Computed values

Task: estimate the DFT (PBE) result for hcp La [P63/mmc] (-2.25% biaxial strain in the (10-10) plane) (remark: doubtful).
Answer: mean magnitude of the group velocity on the Fermi surface 2.967 10⁵ m/s

Q: What does MACE-MPA-0+D3(BJ) (machine-learned potential) give for smithsonite (ZnCO3) [R-3c]?
A: The formation enthalpy is -1.61 eV/atom.
In experiments on ZnCO3 (R-3c), the formation enthalpy is -812.78 kJ/mol, or -1.6848 eV/atom (298.15 K).

Task: estimate the r2SCAN meta-GGA result for vacancy-ordered double perovskite rubidium hexachlorostannate (at 1.5 GPa).
Answer: lattice parameter a 9.897 Å, mass density 3.442 g/cm³, nearest-neighbor distance averaged over all atoms 2.672 Å, minimum first-shell distance around Rb 3.499 Å, longest Rb–X distance (X = first-shell neighbor) 3.499 Å and relative volume change -7.444 %
Measurements on Rb2SnCl6 (Fm-3m) at ambient pressure find a = 10.14 Å (powder X-ray diffraction).

Task: estimate the DFT (PBEsol) result for rhombohedral LaKO₂ [R3̄m, No. 166].
Answer: VRH shear modulus G 38.14 GPa, isotropic Young's modulus in the Voigt–Reuss–Hill (VRH) scheme 97.15 GPa, elastic stiffness constant C11 166.8 GPa, elastic stiffness constant C12 59.36 GPa and elastic stiffness constant C13 32.63 GPa

Q: What does DFT (PBEsol) give for rhombohedral Sb [R-3m] (-2% biaxial strain in the (10-10) plane) (remark: doubtful)?
A: The resistivity ρ at 300 K is 22.4 μΩ cm.
Experiment gives unstrained Sb (metallic, R-3m) a resistivity of 39 μΩ cm (293 K).

Task: estimate the DFT (PBE) result for tetragonal WGeSi [I4mm, No. 107].
Answer: formation enthalpy -0.10 eV/atom

Q: What does PET-OMAD-S (machine-learned potential) give for cubic barium hydride [Fm3̄m, No. 225]?
A: The polycrystalline longitudinal sound velocity is 3.868 km s⁻¹, the shear sound speed (polycrystalline) is 2.256 km s⁻¹ and the elastic Debye temperature θD is 273.4 K.

Q: What does TPSS give for trigonal AlGa₂N₃ [P3m1, No. 156]?
A: The average volume per atom is 11.3 Å³/atom.

Task: estimate the r²SCAN+D3(BJ)-ATM+SOC result for rhombohedral AgAu₅ [R32, No. 155].
Answer: density of states within about 0.2 eV of the Fermi energy 0.300 states/eV per atom

Task: estimate the DFT (PBEsol) result for SrSn3Te4 [Pm-3m] (remark: doubtful).
Answer: enthalpy of mixing ΔH_mix from the Fm3̄m end members SnTe and SrTe 31.98 meV/atom

Task: estimate the PET-OMAD-S (machine-learned potential) result for CaCN2 [R-3m].
Answer: VRH shear modulus G 15.54 GPa, isotropic Young's modulus in the Voigt–Reuss–Hill (VRH) scheme 43.46 GPa, elastic stiffness constant C11 97.98 GPa, elastic stiffness constant C12 37.23 GPa, elastic stiffness constant C13 52.28 GPa and elastic stiffness constant C33 203.5 GPa

Q: What does r2SCAN meta-GGA give for face-centered cubic iridium (+1.8% shear strain between [001] and [110])?
A: The resistivity ρ at 300 K is 4.8 μΩ cm.
Experiment gives unstrained Ir (Fm-3m) a resistivity of 5.26 μΩ cm (300 K, electrical conductivity).